Calculated properties

| crystal | symmetry | method | result | expt. |
|---|---|---|---|---|
| TiPdAgIn | No. 216 | DFT (r2SCAN) | mean Bader effective charge Q<sub>B</sub> of Ti 1.41 e; mean Bader effective charge Q<sub>B</sub> of Pd -1.08 e; mean Bader effective charge Q<sub>B</sub> of Ag -0.61 e; mean Bader effective charge Q<sub>B</sub> of In 0.28 e | - |
| BaPdSn<sub>4</sub> | No. 63 | DFT (r2SCAN) | width of the energy range where the principal components of Re ε differ in sign 0.00 eV; ⟨ε<sub>2</sub>^inter⟩ (800–2500 nm) 50 | - |
| Li<sub>5</sub>Pt<sub>2</sub>H<sub>9</sub> | No. 140 | DFT (r2SCAN) | ab-plane hole mass 2.1 m_e; c-axis hole effective mass 0.93 m_e | - |
| Bi<sub>3</sub>BS<sub>6</sub> | No. 36 | r2SCAN shifted to the HSE06 gap | refractive index at 589 nm for light polarized along a 4.04; n<sub>b</sub>(589 nm) 3.94; n<sub>c</sub>(589 nm) 4.12 | - |
| SrGaSn | No. 187 | DFT (r2SCAN) | width of the energy range where the principal components of Re ε differ in sign 0.00 eV; ⟨ε<sub>2</sub>^inter⟩ (800–2500 nm) 14 | - |
| AcZrAsO<sub>2</sub> | No. 63 | DFT (r2SCAN) | O quadrupolar coupling magnitude 1.15 MHz; maximum oxygen nuclear quadrupole resonance (NQR) frequency 0.340 MHz | - |
| AgTaS<sub>3</sub> | No. 11 | r2SCAN+rVV10 | hole density-of-states effective mass 0.90 m_e; effective DOS N<sub>v</sub> (T = 300 K) 2.1e+19 per cm³; energy offset between the first and second valence bands 0.35 eV | - |
| ZnGa | No. 63 | DFT (r2SCAN) | color coordinate L* 94; a* coordinate in CIELAB color space -1; b* coordinate in CIELAB colour space -1; C* 1 | - |
| La<sub>2</sub>Pt<sub>3</sub>Si<sub>5</sub> | No. 72 | DFT (r2SCAN) | La 5d PDOS at E<sub>F</sub> (states/eV/La atom) 0.29; La 4f PDOS at E<sub>F</sub> (states/eV/La atom) 0.085; Pt 5d PDOS at E<sub>F</sub> (states/eV/Pt atom) 0.18; Si 3p PDOS at E<sub>F</sub> (states/eV/Si atom) 0.20 | - |
| PaRhSbH | No. 156 | DFT (r2SCAN) | m<sub>n</sub>* parallel to the (001) plane 2.1 m_e; c-axis electron effective mass 4.1 m_e | - |
| SrRu<sub>2</sub>Ge<sub>2</sub> | No. 139 | DFT (r2SCAN) | imaginary dielectric function ε<sub>2</sub> (interband only) at 0.5 eV 29; imaginary dielectric function ε<sub>2</sub> (interband only) at 0.75 eV 43; imaginary dielectric function ε<sub>2</sub> (interband only) at 1 eV 27; imaginary dielectric function ε<sub>2</sub> (interband only) at 1.25 eV 14; imaginary dielectric function ε<sub>2</sub> (interband only) at 1.5 eV 13; imaginary dielectric function ε<sub>2</sub> (interband only) at 2 eV 12 | - |
| NaAuF<sub>6</sub> | No. 148 | r2SCAN shifted to the HSE06 gap | ordinary refractive index at 589 nm 1.70; n<sub>c</sub>(589 nm) 1.72 | - |
| Hf<sub>2</sub>ZrNiPd<sub>3</sub>As<sub>4</sub> | No. 6 | DFT (r2SCAN) | worst-axis ρ<sub>0λ</sub> 298 ×10⁻¹⁶ Ω m² | - |
| Ag<sub>3</sub>Ga<sub>5</sub> | No. 44 | DFT (r2SCAN) | reflectance at 450 nm 80 %; reflectance at 550 nm 82 %; reflectance at 633 nm 83 %; reflectance at 650 nm 82 % | - |
| D8m Mo<sub>5</sub>Si<sub>3</sub> | - | DFT (r2SCAN) | molybdenum 4d occupation number per atom 5.4; occupied Mo 4d band centre relative to E<sub>F</sub> -3.08 eV; silicon 3p occupation number per atom 2.7; occupied Si 3p band centre relative to E<sub>F</sub> -4.50 eV | - |
| LaMg2AuGe | I4mm | DFT (r2SCAN) | incompressibility 71 GPa | - |
| BaCo<sub>2</sub>(PO<sub>4</sub>)<sub>2</sub> | No. 148 | r2SCAN+U | Pugh's ratio B/G 1.64; longitudinal speed of sound 5.54 km/s; S-wave velocity V<sub>S</sub> 3.21 km/s; Debye-averaged speed of sound 3.56 km/s; Debye temperature 460 K; κ<sub>L</sub>,min 1.3 W m-1 K-1 | - |
| HfFe<sub>4</sub>Al | No. 216 | DFT (r2SCAN) | shear modulus μ 80.0 GPa; elastic modulus 200 GPa; Poisson ratio (ν) 0.25; theoretical density 8.88 g/cm3; B 136 GPa; elastic anisotropy index Aᵁ 0.29 | - |
| Sr(SH)<sub>2</sub> | No. 164 | r2SCAN+rVV10 | electron effective mass 0.62 m_e | - |
| ZrTa<sub>3</sub>Ru<sub>4</sub> | No. 47 | DFT (r2SCAN) | reflectance at 450 nm 54 %; reflectance at 550 nm 49 %; reflectance at 633 nm 46 %; reflectance at 650 nm 46 % | - |
| LaCuC | No. 12 | DFT (r2SCAN) | Re ε<sub>r</sub> at 633 nm wavelength -2.9; imaginary part of the dielectric function at 633 nm 9.5 | - |
| Sc<sub>2</sub>MgNi<sub>2</sub> | No. 71 | DFT (r2SCAN) | color coordinate L* 77; a* coordinate in CIELAB color space 3; b* coordinate in CIELAB colour space 3; C* 4 | - |
| PtC<sub>10</sub>N<sub>2</sub>H<sub>10</sub>Cl<sub>4</sub> | No. 12 | r2SCAN+rVV10 | V/N 11.3 Å³ per atom | volume 11.74 Å³/atom (173 K, diffraction) |
| SmPtSn | No. 189 | DFT (r2SCAN) | color coordinate L* 76; a* coordinate in CIELAB color space 1; b* coordinate in CIELAB colour space 5; C* 5 | - |
| PaPtCu | No. 194 | DFT (r2SCAN) | electric field gradient V<sub>zz</sub> at Cu 9.20 ×10²¹ V/m²; quadrupole asymmetry parameter for copper 0.00; Cu quadrupolar coupling magnitude 49.0 MHz; maximum copper nuclear quadrupole resonance (NQR) frequency 24.5 MHz | - |
| La<sub>2</sub>InSb | No. 63 | r2SCAN+rVV10 | ⟨ε<sub>2</sub>^inter⟩ (800–2500 nm) 13 | - |
| Fe<sub>2</sub>TiSi | No. 225 | r2SCAN + spin-orbit coupling | depth of the split-off band below the valence-band maximum 0.025 eV; spin-orbit-induced spin splitting in the valence band 0.00 meV; coefficient α of the SOC-induced valence-band spin splitting 0.00 eV Å; spin-orbit-induced spin splitting in the conduction band 0.00 meV; conduction-band spin-splitting coefficient α 0.00 eV Å | - |
| HgZn<sub>2</sub>O<sub>3</sub> | No. 43 | DFT (r2SCAN) | elastic constant C<sub>44</sub> 37.6 GPa; elastic constant C<sub>55</sub> 40.3 GPa; elastic constant C<sub>66</sub> 13.9 GPa | - |
| NaTcO(PO<sub>4</sub>) | No. 15 | hybrid DFT (HSE06) | calculated direct band gap 2.62 eV | - |
| BaMgIn2Ge | Imm2 | DFT (r2SCAN) | ⟨ε<sub>2</sub>^inter⟩ (800–2500 nm) 27 | - |
| Cs<sub>2</sub>ThUS<sub>6</sub> | No. 225 | r2SCAN+rVV10 shifted to the HSE06 gap | direct optical absorption coefficient α at λ = 589 nm 3.4 per μm; limiting efficiency of a 0.5-micrometre-thick solar cell based on the direct absorption spectrum 14.6 % | - |
| Sc<sub>3</sub>IBr<sub>7</sub> | No. 8 | r2SCAN+rVV10 | ΔH<sub>f</sub> -1.83 eV atom⁻¹ | - |